{"formula": "Pd3Sn", "sg": "P63/mmc", "xc": "TM", "remark": "doubtful: it includes the strain energy of another functional's geometry", "heat of formation [eV atom⁻¹]": -0.56}
{"formula": "monoclinic Ti2Sn3S5Se5", "sg": "Cm", "case": "+1.5% biaxial strain parallel to (001)", "xc": "r2SCAN+D3(BJ)", "energy relative to the unstrained structure [meV per atom]": 4.418, "half-trace of the in-plane stress tensor (compression negative) [GPa]": 2.080}
{"formula": "cubic trisilver phosphate", "case": "ε_[001] = +0.8%, uniaxial", "xc": "PBEsol", "median optical excitation energy [eV]": 6.465, "energy relative to the unstrained structure [meV per atom]": 0.117, "longitudinal stress in uniaxial tension (+) or compression (−) [GPa]": 0.402}
{"formula": "orthorhombic Cs2PdS2", "sg": "Cmc21", "xc": "OFR2", "direction-averaged hole mass mh (harmonic mean) [m_e]": 1.513}
{"formula": "rhombohedral Ir4Bi4TeS3", "sg": "R3", "xc": "PBEsol", "average volume per atom [Å3/atom]": 20.3}
{"formula": "hexagonal MnNi5", "sg": "P-62m", "case": "-2.25% equibiaxial strain in (0001), other strain components zero", "xc": "MACE-MPA-0 (machine-learned potential)", "energy relative to the unstrained structure [meV per atom]": 16.13, "half-trace of the in-plane stress tensor (compression negative) [GPa]": -11.06}
{"formula": "tetragonal Zr2IrNi3Si4", "sg": "P-4m2", "case": "+0.5% biaxial strain parallel to (001)", "xc": "r2SCAN", "mean density of states in a window of roughly ±0.2 eV centred on EF [states/eV per atom]": 0.346}
{"formula": "trigonal TiSeO", "sg": "P31", "xc": "r2SCAN", "G_VRH [GPa]": 9.09, "isotropic Young's modulus in the Voigt–Reuss–Hill (VRH) scheme [GPa]": 23.30, "second-order elastic constant C11 [GPa]": 28.67, "second-order elastic constant C12 [GPa]": 13.04, "second-order elastic constant C13 [GPa]": 10.04}
{"formula": "cubic CrNiSn", "sg": "F-43m", "xc": "WC", "remark": "not the ground state", "mean density of states in a window of roughly ±0.2 eV centred on EF [states/eV per atom]": 1.148, "Fermi velocity averaged over the Fermi surface [10⁵ m/s]": 1.283, "electron spin polarization in an energy window around EF [%]": 66.64, "maximum atom-resolved spin moment [Bohr magnetons]": 2.193}
{"formula": "tetragonal Pd3Ni3GeSi5", "sg": "P4mm", "case": "ε_[110] = -3.6%, uniaxial", "xc": "PBEsol", "calculated VBM–CBM gap [eV]": 0.00}
{"formula": "hexagonal Y3IrAl3SnGe", "sg": "P-6", "case": "ε_[11-20] = +0.75%, uniaxial", "xc": "HISS", "mean density of states in a window of roughly ±0.2 eV centred on EF [states/eV per atom]": 0.199}
{"formula": "eta-TiNi3", "sg": "P63/mmc", "xc": "HSE12s", "calculated VBM–CBM gap [eV]": 0.00}
{"formula": "trigonal Li2ThBi2", "sg": "P-3m1", "case": "under an applied pressure of 3 GPa", "xc": "HSE06", "calculated direct gap Eg,dir [eV]": 1.184, "direction-averaged hole mass mh (harmonic mean) [m_e]": 0.216}
{"formula": "Ca4Ag3Ge", "sg": "R-3m", "case": "at 1.5 GPa", "xc": "r2SCAN", "average volume per atom [Å3/atom]": 23.8}
{"formula": "rhombohedral Ag2S3", "sg": "R-3m", "case": "under an applied pressure of 7.5 GPa", "xc": "HSE06+D3(BJ)", "calculated VBM–CBM gap [eV]": 0.00}
{"formula": "monoclinic Mn2SiGe", "sg": "P21", "xc": "HISS", "remark": "doubtful", "average volume per atom [Å3/atom]": 16.7}
{"formula": "tetragonal Cs3InF6", "sg": "I4/mmm", "xc": "PBEsol", "heat of formation [eV atom⁻¹]": -2.68}
{"formula": "AuSn", "sg": "P21/m", "xc": "SevenNet-l3i5 (machine-learned potential)", "remark": "doubtful: it relaxed to a cell whose proportions differ from the given one's by over 8%", "average volume per atom [Å3/atom]": 23.1, "experimental value": "AuSn (P63/mmc): volume = 22.35 Å³/atom (diffraction)"}
{"formula": "Hf2Ti2MoIr3", "sg": "I-4m2", "xc": "HSE06", "remark": "doubtful: the average over energy may be far from the value at the Fermi level itself, and can even change the other way", "mean density of states in a window of roughly ±0.2 eV centred on EF [states/eV per atom]": 0.308}
{"formula": "monoclinic Cs2CdSbH", "sg": "P21/m", "xc": "mBJ", "median optical excitation energy [eV]": 4.273}
{"formula": "rhombohedral Hg3Zn4Te7", "sg": "R3m", "case": "ordered R3m structure with 14% unlike-atom pairs", "xc": "PET-OMat-S (machine-learned potential)", "configurational energy relative to the ordered R3m structure containing 43% unlike pairs [meV per atom]": -0.205}
{"formula": "Ca8Sn3GeP8", "sg": "P1", "xc": "PBEsol", "calculated VBM–CBM gap [eV]": 0.46}
{"formula": "HfZrCu2Ga2", "sg": "P-6m2", "case": "+1% uniaxial strain along [0001], other dimensions held", "xc": "r2SCAN", "⟨dNN⟩ [Å]": 2.571, "minimum first-shell distance around Cu [Å]": 2.419, "longest Cu bond length in the first coordination shell [Å]": 2.424}
{"formula": "β-cobalt metal", "xc": "PBEsol", "elastic-constant Debye temperature TD [K]": 533.1, "experimental value": "Debye temperature = 410 K (cubic)"}
{"formula": "TaNi5Al4", "sg": "P4/mmm", "xc": "MACE-MPA-0 (machine-learned potential)", "heat of formation [eV atom⁻¹]": -0.57}
{"formula": "orthorhombic Ni3Sb2", "sg": "Ibam", "case": "-1% biaxial strain parallel to (001)", "xc": "SevenNet-0 (machine-learned potential)", "energy relative to the unstrained structure [meV per atom]": 1.548, "half-trace of the in-plane stress tensor (compression negative) [GPa]": -1.578}
{"formula": "tetragonal CuBSeS", "sg": "P-4", "xc": "r2SCAN", "average volume per atom [Å3/atom]": 15.4}
{"formula": "orthorhombic ScNi2Pt2Au", "sg": "Imm2", "case": "+2.4% biaxial strain parallel to (001)", "xc": "rev-vdW-DF2", "mean density of states in a window of roughly ±0.2 eV centred on EF [states/eV per atom]": 0.857}
{"formula": "monoclinic AlAu3O6", "sg": "C2/m", "xc": "HSE06", "calculated direct gap Eg,dir [eV]": 2.713}
{"formula": "hexagonal lanthanum sulfofluoride", "sg": "P63/mmc", "xc": "HSE06", "calculated direct gap Eg,dir [eV]": 2.844, "experimental value": "LaSF (tetragonal, PbFCl type, P4/nmm): optical gap = 3.0 eV (diffuse reflectance)"}
{"formula": "Cu5Co7", "sg": "P3m1", "xc": "r2SCAN", "average volume per atom [Å3/atom]": 11.1}
{"formula": "trigonal beryllium monosulfide", "sg": "P-3m1", "xc": "LDA", "average volume per atom [Å3/atom]": 15.0}